DFT-HSE06 gives Ge2Y (P6/mmm) (lattice parameters set to YSi2 values) (remark: without LO-TO splitting) a top optical phonon of 294 cm⁻¹. DFT-r2SCAN predicts that La2Rh3Ge (R-3m) (-1.5% biaxial strain in the (0001) plane) has a lattice constant a of 5.643 Å, a lattice constant c of 12.16 Å, a density of 9.790 g/cm³, a mean distance to the nearest neighbour of 2.721 Å, a shortest distance from La to its first shell of neighbours of 2.961 Å and a longest distance from La to its first shell of neighbours of 3.378 Å. r²SCAN+D3(BJ) gives FeS (P4/nmm) (ε_[100] = +1%, uniaxial) a lattice constant c of 4.973 Å, a density of 4.637 g/cm³, a mean distance to the nearest neighbour of 2.141 Å, a shortest distance from Fe to its first shell of neighbours of 2.141 Å, a longest distance from Fe to its first shell of neighbours of 2.149 Å and a mean transverse strain of -0.430 %. Experiment gives unstrained FeS (P4/nmm) a = 3.682, c = 5.03 Å (powder X-ray diffraction). Experiment gives unstrained FeS (mackinawite, P4/nmm) a density of 4.3 g/cm³ (natural mineral, minor Ni, calculated from X-ray cell). optPBE-vdW predicts that S2Ta (R-3m) has a density of states within about 0.2 eV of the Fermi level of 0.540 states/eV per atom and a mean Fermi velocity of 4.901 10⁵ m/s.